First-principles data

According to GGA-PBEsol, B2 iron monosilicide (+1% biaxial strain in the (111) plane) has a theoretical E_gap of 0.0 eV. Experiment gives unstrained FeSi (cubic B20, P213) a band gap of 0.07 eV (single crystal, 10 K, infrared reflectivity with Kramers-Kronig analysis).